Simulation summary

Task: estimate the GGA-PBE result for a sheet of WSeTe (+3% biaxial strain in its plane) (remark: doubtful).
Answer: IP 4.58 eV

Q: What does PET-OMat-S (machine-learned potential) give for TaNbCN (P3m1)?
A: The bulk modulus K is 302 GPa.

Q: What does PET-OMat-S (machine-learned potential) give for HfNiGeSi (Pm) (+2.4% biaxial strain in the (001) plane)?
A: The E_strained − E_unstrained is 7.836 meV/atom and the mean biaxial stress (tension positive) is 3.035 GPa.

Task: estimate the LDA result for PdAg₄Cd₂In (R-3m) (at 6 GPa).
Answer: density of states within about 0.2 eV of the Fermi energy 0.276 states/eV per atom

Q: What does GGA-PBE give for an isolated sheet of GeSb₂Te₄ (-0.75% biaxial strain in its plane)?
A: The E_strained − E_unstrained is 1.063 meV/atom and the average in-plane stress (tensile positive) is -0.842 N/m.

When In0.5Ga0.5N (alloy, wurtzite, P63mc) is measured, the band gap is 1.75 eV (film, 295 K, optical absorption).
Q: What does HSE06@PBE give for ordered In₀.₅Ga₀.₅N (P-4m2)?
A: The calculated energy band gap is 1.15 eV.

Task: estimate the HSEsol result for Bi₂AlFeO₆ (R3) (-1.5% uniaxial strain along [0001]) (remark: not the ground state).
Answer: largest atomic spin magnetic moment 4.184 μ_B

Q: What does PW91 give for LaYAlScO₆ (R3)?
A: The G_VRH is 60.38 GPa, the polycrystalline Young's modulus (Hill) is 155.5 GPa, the elastic stiffness c11 is 240.8 GPa, the elastic stiffness c12 is 101.2 GPa and the elastic stiffness c13 is 57.55 GPa.

Q: What does GW (G₀W₀@PBE) give for RbOH (P2₁/m) (-0.75% biaxial strain in the (010) plane)?
A: The calculated E_g (direct) is 5.917 eV.

Q: What does PET-MAD-S 1.6 (machine-learned potential) give for PtPb₄ (Ccce) (remark: without LO-TO splitting)?
A: The highest optical phonon frequency at Γ is 107 cm-1.

Task: estimate the GGA-PBE result for ordered Sn₀.₂₅Si₀.₇₅O₂ (Immm).
Answer: E_f -2.22 eV/atom

As measured, SiC (R3m) has a volume of 10.35 Å³/atom (diffraction).
Q: What does GGA-PBEsol give for SiC (P3m1)?
A: The V/N is 10.3 Å³/atom.

Q: What does GGA-PBE give for Co2NiSi6 (Immm)?
A: The V/N is 12.9 Å³/atom.

Q: What does PET-OMAD-S (machine-learned potential) give for ordered Mg₀.₂₅Zn₀.₇₅O (P3m1) (-2% biaxial strain in the (0001) plane)?
A: The V/N is 11.6 Å³/atom.

Q: What does GGA-PBEsol give for Cu₂ZnSnS₄ (I-4) (-2.25% uniaxial strain along [001])?
A: The E_strained − E_unstrained is 1.612 meV/atom and the stress along the uniaxial loading direction (positive for tension) is -1.126 GPa.

Task: estimate the GGA-PBEsol result for ordered Ba₀.₅Sr₀.₅TiO₃ (Pm) (+2.25% uniaxial strain along [010]) (remark: doubtful: the cells may differ in a second way, such as a distortion that only some of them made, so their differences needn't come from the stated change).
Answer: m_e* 0.58 m0

Task: estimate the PW91 result for Hf2SeTe3 (Pm).
Answer: E_f -0.98 eV/atom

Q: What does TASK give for SnPbSi₂Ge₄ (I-4)?
A: The calculated E_g (direct) is 0.624 eV.

Q: What does GGA-PBE give for Pd₂Ge (P6₃/mmc)?
A: The V/N is 15.5 Å³/atom.

Task: estimate the LDA result for MnNBr (P-6m2) (remark: not the ground state).
Answer: calculated energy band gap 0.00 eV

Q: What does GGA-PBEsol give for delta-TiCu?
A: The density of states within about 0.2 eV of the Fermi energy is 1.129 states/eV per atom and the average band velocity magnitude at E_F is 4.060 10⁵ m/s.

Q: What does MACE-MPA-0 (machine-learned potential) give for TiNb₄VN₆ (P3m1)?
A: The elastic stiffness c44 is 153.5 GPa.

Task: estimate the GGA-PBE result for TaWGe₂ (P4/mmm).
Answer: lowest optical phonon frequency at Γ (imaginary shown as negative) -91.17 cm-1

Q: What does GGA-PBE give for Si2CN4 (Aea2) (+3.6% biaxial strain in the (001) plane, other dimensions held) (remark: doubtful)?
A: The directionally averaged hole effective mass (harmonic mean) is 1.868 m0.